## KAg2Cl3 (Immm)
a learned potential, quasi-harmonic to first order, on a structure that the potential relaxed and DFT didn't results
α$_L$ (directional avg., 300 K, ML potential): 36.1 10⁻⁶/K
average Grüneisen parameter at 300 K from a machine-learning potential: 1.65
thermal pressure coefficient at 300 K from a machine-learning potential: 2.67 MPa/K
linear thermal expansion coefficient along the a axis at 300 K from a machine-learning potential: 91.1 10⁻⁶/K
linear thermal expansion coefficient along the b axis at 300 K from a machine-learned potential: 74.5 10⁻⁶/K
MLIP-predicted c-axis CTE at 300 K: -57.4 10⁻⁶/K

## lithium molybdenum oxide Li$_2$Mo$_4$O$_{13}$ (P$\bar{1}$)
r2SCAN+U results
bulk modulus B$_0$: 56 GPa

## indium vanadium telluride InV$_4$Te$_8$ (F$\bar{4}$3m)
r2SCAN+DMFT at 600 K with a fixed double counting, paramagnetic results
E$_g$ (DMFT, paramagnetic): 0.0 eV
equal-time local moment from DMFT: 2.375 μB
long-lived local magnetic moment (DMFT): 1.68 μB

## Zr8N5 (R-3m)
the RPA on formation and cohesion (on r2SCAN's orbitals) results
atomisation energy per atom within the random phase approximation (RPA): 6.94 eV per atom

## indium aluminum antimonide InAl$_2$Sb$_3$ (Cc), (010) surface plane
r2SCAN+rVV10 results
IP: 4.97 eV

## samarium indium selenide Sm$_4$InSe$_2$ (Cmcm), (023) surface plane
r2SCAN+rVV10 results
electron work function: 2.96 eV

## yttrium rhodium germanide Y$_3$Rh$_4$Ge$_{13}$ (Pm$\bar{3}$n), (211) surface plane
DFT (r2SCAN) results
E$_{surf}$: 1.02 J m-2

## Cd3ZnTe4 (I-42m)
hybrid DFT (HSE06) results
theoretical minimum direct band gap: 1.71 eV

## rubidium manganese selenide Rb$_2$MnSe$_3$ (Cmcm)
DFT (r2SCAN) results
density: 4.09 g/cc
E$_{hull}$ (compound itself excluded from the hull): 76 meV atom⁻¹
E$_{coh}$ per atom: 3.10 eV per atom
density of states at the Fermi level: 0.10 per eV per atom

## P$_2$S$_3$ (C2/m)
r2SCAN+rVV10 results
V/N: 20.2 Å³ per atom

## MgBeSi$_2$P$_4$ (I$\bar{4}$), (102) surface plane
r2SCAN+rVV10 results
E$_{surf}$: 1.12 J m-2

## Zn$_2$PI (I$\bar{4}$2d)
DFT (r2SCAN) results
magnetic moment: 0.00 Bohr magnetons per atom

## intermetallic MnFeCo$_2$ (P4/mmm), (112) surface plane
DFT (r2SCAN) results
E$_{surf}$: 2.72 J m-2

## famatinite Cu3SbS4 (I-42m)
the RPA on the volume (on r2SCAN's orbitals) results
V$_0$ (RPA): 19.26 Å³ per atom
experimental value: volume = 19.49 Å³/atom (diffraction)

## Ti6AuIn (Pm-3)
anisotropic Eliashberg theory in PBEsol results
superconducting critical temperature T$_c$ (anisotropic Migdal–Eliashberg): 2.1 K

## Sb2Se2S (R-3m)
hybrid DFT (HSE06) results
theoretical E$_g$: 0.31 eV
experimental value: Sb2Se2S (alloy, Pnma): band gap = 1.25 eV (nanostructure, optical absorption)